VMoSi₄ [F222, No. 22] (constrained to the TiMoSi₄ lattice) was studied in DFT-PBEsol, where its D(E) averaged from about 0.2 eV below to about 0.2 eV above E_F equals 0.573 states/eV per atom.

Within DFT-PBEsol, Sn4GeSi7 [Cm] (-2% uniaxial strain along [010]) is found to have a D(E) averaged from about 0.4 eV below to about 0.4 eV above E_F of 0.176 states/eV per atom, a strain energy of 2.013 meV atom⁻¹ and an applied uniaxial stress (σ > 0 for tension) of -1.293 GPa.

Within DFT-PBEsol, Mn₂IrNi [C2/m, No. 12] is found to have a magnetization M of 0.00 Bohr magnetons per atom.

ordered PdGe₀.₂₅Si₀.₇₅ [Pm, No. 6] (uniaxial strain ε = +1% along [100]) was studied in MACE-MPA-0 (machine-learned potential), where its volume equals 15.1 Å³ per atom.

Within DFT-PBE, MnPtNi₂ [Pmmm, No. 47] (uniaxial strain ε = -0.5% along [001]) is found to have a volume of 12.8 Å³ per atom.

PbSi₃C₃Sn [Cm, No. 8] was studied in DFT-PBEsol, where its D(E) averaged from about 0.2 eV below to about 0.2 eV above E_F equals 0.242 states/eV per atom.

CsNSe [Amm2, No. 38] was studied in DFT-r2SCAN (remark: without LO-TO splitting), where its highest Γ-point phonon frequency equals 872 cm^-1.

Within GFN1-xTB (tight binding), Bi6TeSe5 [P3m1] is found to have a lowest ω_opt(Γ) (< 0 if imaginary) of 11.28 cm^-1.

Within WC, a 2D form of GeBi₂Te₄ (ε_xx = +2%, other strain components zero, x ∥ shortest lattice vector) (remark: doubtful) is found to have an E_vac − E_CBM of 4.53 eV.

CsTlPb₂F₆ [R3, No. 146] (biaxially strained by -1% in the (0001) plane) was studied in DFT-PBE, where its volume equals 22.4 Å³ per atom.

Within DFT-r2SCAN, Ga₄Cl₇ [R3̄m, No. 166] (at p = 4 GPa) is found to have an electron band mass of 0.58 m_0.

Within PET-OMat-S+D3(BJ) (machine-learned potential), ZrSiTe [P4/nmm] (+1% biaxial strain in the (100) plane) is found to have a strain energy of 2.336 meV atom⁻¹ and a mean in-plane normal stress in the tension-positive convention of 1.799 GPa.

Li8HfO6 [R-3] was studied in DFT-PBEsol, where its lattice parameter along the a axis equals 5.441 Å, its unit cell dimension c equals 15.33 Å, its calculated density equals 4.181 g/cm³, its average nearest-neighbor distance equals 1.926 Å, its shortest Li–neighbor distance in the first coordination shell equals 1.878 Å and its longest Li–neighbour distance in the first coordination sphere equals 2.611 Å.

Within DFT (LDA), ScB2N3 [Fmm2] is found to have a volume of 9.4 Å³ per atom.

Within PBE+U, KFeZn₃F₉ [P6̄c2, No. 188] is found to have a heat of formation of -2.62 eV/atom.

InS [P6₃/mmc, No. 194] (starting prototype: wurtzite) was studied in r²SCAN+rVV10, where its heat of formation equals -0.48 eV/atom. Measurements on InS (Pnnm) find a formation enthalpy of -33 kcal/mol (298 K).

Na₂CdSe₂O₆ [R3̄m, No. 166] was studied in PW91, where its electron band mass equals 0.61 m_0.

ordered LiCl₀.₅Br₀.₅ [P3m1, No. 156] (biaxially strained by +2% in the (0001) plane) was studied in RPBE, where its calculated E_g (direct) equals 5.559 eV.

Within DFT-PBE, rutile HfO₂ [P4₂/mnm, No. 136] is found to have a volume of 12.8 Å³ per atom. As measured, HfO2 (P21/c) has a volume of 11.53 Å³/atom (diffraction).

Within LDA (VWN), LaPt5 [P6/mmm] is found to have a calculated energy gap of 0.00 eV. In experiments on it, the band gap is 0 eV (CaCu5 type, a metal, no gap).

Pb2SSe [P4/nmm] (+0.75% shear strain between [100] and [001]) was studied in DFT (LDA) (remark: without LO-TO splitting), where its highest Γ-point phonon frequency equals 184 cm^-1.

YbMg2Sb2 [P-3m1] (+1.5% biaxial strain in the (0001) plane, other dimensions held) was studied in DFT-PBEsol (remark: doubtful; 4f levels left out), where its calculated energy gap equals 0.46 eV.

Within PW91, a 2D form of SnBiSbTe₄ is found to have an E_vac − E_CBM of 4.42 eV.

Within DFT-PBEsol, BaSrTi₂O₆ [P4/mmm, No. 123] (uniaxial strain ε = -2.4% along [100]) is found to have a strain energy of 6.660 meV atom⁻¹ and an applied uniaxial stress (σ > 0 for tension) of -7.391 GPa.